Task: estimate the r2SCAN0 result for BaSI (space group Immm).
Answer: computed band gap 4.2 eV

Task: estimate the DFT (r2SCAN) result for tetragonal Cl4 Cs2 Rb1 Tl1 (space group I4/mmm).
Answer: cell volume per atom 39 Å^3/atom

Task: estimate the DFT (r2SCAN) result for orthorhombic Al2 Au1 Y1 (space group Cmcm).
Answer: cell volume per atom 19 Å^3/atom

When Li1 Mg1 O4 V1 (Cmcm) at ambient pressure is measured, the band gap is 3.43 eV (powder, UV-Vis diffuse reflectance).
Q: What does LDA+U give for orthorhombic Li1 Mg1 O4 V1 (space group Cmcm) (at 5 GPa)?
A: The computed minimum direct band gap is 3.573 eV.

Q: What does hybrid DFT (HSE06) give for tetragonal Ga1 In1 Te4 Zn1 (space group I4̄)?
A: The computed minimum direct band gap is 1.405 eV and the mh* (harmonic average over directions) is 0.251 m0.

When unstrained SrO2 (I4/mmm) is measured, the volume is 13.76 Å³/atom (diffraction).
Task: estimate the hybrid DFT (HSE06) result for SrO2 (space group Immm) (+2% uniaxial strain along [100]).
Answer: cell volume per atom 15 Å^3/atom

Task: estimate the PBEsol+SOC result for tetragonal Ag2 Ti1 (space group P4/nmm).
Answer: N(E) within ~0.2 eV of EF 0.551 states/eV per atom

Task: estimate the SevenNet-l3i5 (machine-learned potential) result for TiSiO4 (space group I-4).
Answer: C44 32.28 GPa, Hill-averaged Poisson ratio 0.392, polycrystalline P-wave velocity 8.590 km s⁻¹, transverse elastic wave velocity in the polycrystal 3.625 km s⁻¹ and θD from the mean sound velocity 442.4 K